formula, symmetry, case, method, remark, volume [Å³/atom], measured
YRb3Br6, R-3, -, DFT (LDA), -, 36.3, -
Zn3CaO4, P-4m2, -, BLYP, -, 13.9, -
SnHgK2Te4, I-42m, -, DFT (LDA), -, 31.1, -
YAlGe, P21/m, -, DFT (PBEsol), -, 19.8, YAlGe (Cmcm): volume = 20.31 Å³/atom (diffraction)
ZnMg2BeS4, P-42m, -, DFT (LDA), -, 18.8, -
KNaPb2Br6, R3, -, BEEF-vdW, -, 37.9, -
Ga7As6N, I-4m2, -, GFN1-xTB (tight binding), -, 22.1, -
HfCa6S8, Fm-3m, -, PET-OMat-S (machine-learned potential), -, 24.3, -
W2ZrTiSi2, I4mm, -, N12, -, 16.2, -
Ga4BaGe3, P4/mmm, -, PET-OMat-S (machine-learned potential), -, 22.8, -
BiSb3STe5, Pm, -1.2% [001] uniaxial strain, rVV10, -, 33.0, -
As2Se3, P-3m1, -, MACE-MPA-0+D3(BJ) (machine-learned potential), -, 23.1, As2Se3 (P21/c): volume = 25.93 Å³/atom (diffraction)
Pd8Mn, I4/mmm, -, r²SCAN+rVV10, -, 14.7, -
ZnCdNa2P2, P-6m2, -, MS2, -, 21.3, -
GaAl2B2As5, R3m, -, DFT (r2SCAN), -, 19.2, -
WBaF6, R-3m, -, r²SCAN+SOC, "doubtful: a missing or small moment may come from starting with too little spin, or none", 14.9, -